DFT results

Compound	Symmetry	System	Functional	Remark	Result	measured
GaAlO3	R-3	-	DFT-PBEsol	-	density 5.258 g/cc; average distance from each atom to its closest neighbor 1.884 Å; unit-cell parameter a 4.886 Å; length of lattice vector c 13.26 Å; ⟨dNN⟩ (Al site, 6-fold coordination) 1.918 Å	-
tetragonal BaPbHf2O6	P4/mmm	-	DFT-PBEsol	-	unit-cell parameter a 4.127 Å; length of lattice vector c 8.251 Å; density 9.422 g/cc; average distance from each atom to its closest neighbor 2.230 Å; d_min(Hf–first shell) 2.045 Å; largest Hf–ligand distance in the first coordination shell 2.081 Å	-
cubic NbWCo4	F-43m	-	DFT-r2SCAN	doubtful: it includes the strain energy of another functional's geometry	heat of formation 0.1 eV per atom	-
orthorhombic NaLi3H4	Pmmm	biaxially strained by +1.5% in the (100) plane, cell otherwise fixed	DFT-PBE	-	computed minimum vertical band gap 3.469 eV	-
orthorhombic Mn3Fe3Ga2	Amm2	-	DFT-PBEsol	-	largest Mn–ligand distance in the first coordination shell 2.663 Å	-
rhombohedral Hf2Zr3S10	R-3m	-	DFT-PBE	-	heat of formation -1.3 eV per atom	-
high tridymite (silicon(IV) oxide)	-	+0.8% axial strain in the [0001] direction	DFT-PBEsol	-	E_strain 0.645 meV per atom; uniaxial stress (tension positive) 1.639 GPa	-
tetragonal MnFePtNi9	P4mm	biaxially strained by -2.4% in the (110) plane, cell otherwise fixed	MACE-MPA-0 (machine-learned potential)	-	E_strain 21.76 meV per atom; mean in-plane normal stress in the tension-positive convention -13.36 GPa	-
hexagonal carborundum (SiC)	P6_3/mmc	+1% axial strain in the [11-20] direction	DFT-PBE	-	electronic density of states near the Fermi level (within about 0.2 eV) 0.112 states/eV per atom; E_strain 1.353 meV per atom; uniaxial stress (tension positive) 5.208 GPa	-
Ti3Sn	Cmcm	+2% uniaxial strain along [010]	DFT-r2SCAN	-	largest Ti–ligand distance in the first coordination shell 3.120 Å; average Poisson strain -0.575 %	-
tetragonal SiZrO4	I-4m2	(001) biaxial strain, ε = -3.6%	PBE0@PBE	-	computed minimum vertical band gap 5.753 eV	-
Li4TiO4	Cmcm	-	DFT-PBE	-	largest Ti–ligand distance in the first coordination shell 1.841 Å	-
tetragonal HfTiSnSiO8	I-4m2	under 16 GPa	DFT-HSE06	-	computed minimum vertical band gap 4.869 eV	-
trigonal SnBi2Sb2Te7	P-3m1	under 0.5 GPa	PET-OMat-S+D3(BJ) (machine-learned potential)	-	lowest zone-center optical phonon frequency (negative if imaginary) 20.41 cm⁻¹	-
rock-salt lanthanum monoxide	-	-	PET-OMat-S (machine-learned potential)	without LO-TO splitting	highest phonon wavenumber at q = 0 (without LO–TO splitting) 310 cm⁻¹	-
monoclinic LuScTaNbO8	P2	(010) biaxial strain, ε = +4.5%	SevenNet-l3i5+D3(BJ) (machine-learned potential)	-	average volume per atom 13 Å3/atom	-
tetragonal BaCrO2	P4/mmm	-	DFT-PBE	-	heat of formation -2.0 eV per atom	-
rhombohedral MgTi4O8	R-3m	(0001) biaxial strain, ε = +1.6%	DFT-PBEsol	-	average volume per atom 11 Å3/atom	-
orthorhombic hafnium zirconate (HfZrO4)	Cmmm	sheared by +4.5% between the [100] and [010] axes	SevenNet-l3i5+D3(BJ) (machine-learned potential)	-	E_strain 2.581 meV per atom; shear stress 1.433 GPa	-
Ge2Ga2O5	P-3m1	-	DFT-PBE	-	hole effective mass (harmonic mean over directions) 1.049 m_e	-
tetragonal AlAg	P4/nmm	-	RPBE	-	electronic density of states near the Fermi level (within about 0.2 eV) 0.280 states/eV per atom; mean carrier speed at the Fermi energy 9.806 10⁵ m/s	-
BaSrRu2O6	Fm-3m	-	DFT-PBEsol	-	heat of formation -1.8 eV per atom	-
orthorhombic TaWMoAs3	Amm2	lattice fixed to that of TaWMoP3	DFT-r2SCAN	-	average distance from each atom to its closest neighbor 2.475 Å; ⟨dNN⟩ (As site, 6-fold coordination) 2.481 Å	-
cubic dimagnesium silicide (Mg2Si)	Fm-3m	-	DFT-r2SCAN	-	compression modulus 59 GPa	bulk modulus = 55 GPa